{"compound": "Au2ZnO4", "space_group": "No. 141", "method": "MACE-MPA-0 (machine-learned potential)", "E_form [eV/atom]": -0.53}
{"compound": "Hg2ZnSe2Te", "space_group": "Immm", "method": "PBEsol", "E_form [eV/atom]": -0.13}
{"compound": "ordered InP0.5As0.5", "space_group": "No. 156", "method": "PBE+D3", "E_form [eV/atom]": -0.25}
{"compound": "Y2SSe2", "space_group": "No. 187", "method": "PET-OMat-S (machine-learned potential)", "E_form [eV/atom]": -1.73}
{"compound": "NiSi2", "space_group": "No. 225", "method": "r²SCAN", "E_form [eV/atom]": -0.35, "measured": "formation enthalpy -20.7 kcal/mol (CaF2 type)"}
{"compound": "Na3AgO", "space_group": "Pm-3m", "method": "MACE-MPA-0 (machine-learned potential)", "E_form [eV/atom]": -0.72}
{"compound": "MnFe7N2", "space_group": "No. 123", "method": "SevenNet-l3i5 (machine-learned potential)", "E_form [eV/atom]": -0.06}
{"compound": "Ba2PbSnO6", "space_group": "No. 123", "method": "r2SCAN+rVV10", "remark": "doubtful: it includes the strain energy of another functional's geometry", "E_form [eV/atom]": -2.32}
{"compound": "Co6HgSn", "space_group": "No. 166", "method": "PBEsol", "E_form [eV/atom]": 0.25}
{"compound": "GeC11", "space_group": "No. 187", "method": "r2SCAN+rVV10", "remark": "doubtful: it includes the strain energy of another functional's geometry", "E_form [eV/atom]": 0.93}
{"compound": "ZnMnTe2", "space_group": "No. 47", "method": "PBEsol", "E_form [eV/atom]": -0.07}
{"compound": "RbFe4SbO7", "space_group": "P63mc", "method": "PBE+U", "E_form [eV/atom]": -1.62}
{"compound": "Hf2Ni", "space_group": "I4/mcm", "method": "r2SCAN+rVV10", "remark": "doubtful: it includes the strain energy of another functional's geometry", "E_form [eV/atom]": -0.33}
{"compound": "GeSn2O3", "space_group": "No. 11", "method": "PBEsol", "E_form [eV/atom]": -1.30}
{"compound": "LaYSb2", "space_group": "P4/mmm", "method": "r²SCAN", "remark": "doubtful", "E_form [eV/atom]": -1.44}
{"compound": "HfZrTi2O8", "space_group": "No. 119", "method": "PBEsol", "E_form [eV/atom]": -3.26}
{"compound": "ordered InSe0.75S0.25", "space_group": "No. 156", "method": "LDA", "E_form [eV/atom]": -0.50}
{"compound": "ordered PbS0.5Se0.5", "space_group": "No. 166", "method": "PET-MAD-S 1.6 (machine-learned potential)", "E_form [eV/atom]": -0.69}
{"compound": "InSn", "space_group": "No. 166", "method": "revTPSS", "E_form [eV/atom]": -0.06}
{"compound": "KNbO3", "space_group": "R-3", "method": "PBE", "remark": "doubtful: it includes the strain energy of another functional's geometry", "E_form [eV/atom]": -2.55, "measured": "KNbO3 (orthorhombic perovskite, Amm2): formation enthalpy -1336 kJ/mol (powder, 298 K, oxide melt solution calorimetry with thermochemical cycle)"}
{"compound": "YTiSi", "space_group": "No. 129", "method": "RPBE", "E_form [eV/atom]": -0.68}
{"compound": "MgTiCrO5", "space_group": "No. 2", "method": "PBE+U", "E_form [eV/atom]": -2.82}
{"compound": "NaPdSi2", "space_group": "No. 63", "method": "r²SCAN", "remark": "doubtful: it includes the strain energy of another functional's geometry", "E_form [eV/atom]": -0.24}
{"compound": "TaVO5", "space_group": "No. 31", "method": "PBE", "remark": "doubtful: it includes the strain energy of another functional's geometry", "E_form [eV/atom]": -2.59}
{"compound": "InGaAlSb3", "space_group": "Cc", "method": "PBE+D3(BJ)", "remark": "doubtful: it includes the strain energy of another functional's geometry", "E_form [eV/atom]": -0.09}
{"compound": "Ca3SiS", "space_group": "No. 156", "method": "r2SCAN+SOC", "E_form [eV/atom]": -0.95}
{"compound": "3R-MoSSe", "method": "LAK", "remark": "doubtful: it includes the strain energy of another functional's geometry", "E_form [eV/atom]": -0.77}
{"compound": "GdRu2Al10", "space_group": "No. 63", "method": "PBE+U", "E_form [eV/atom]": -0.50}
{"compound": "NbTa3O8", "space_group": "Cm", "method": "r²SCAN", "E_form [eV/atom]": -2.73}
{"compound": "Sr2YFe4O8", "space_group": "No. 65", "method": "PBE+U", "E_form [eV/atom]": -2.32}
{"compound": "Pb3Hg2ZnTe6", "space_group": "P3m1", "method": "PBEsol", "E_form [eV/atom]": -0.15}
{"compound": "ordered Ta0.5Nb0.5C", "space_group": "No. 187", "method": "PBEsol", "E_form [eV/atom]": -0.45}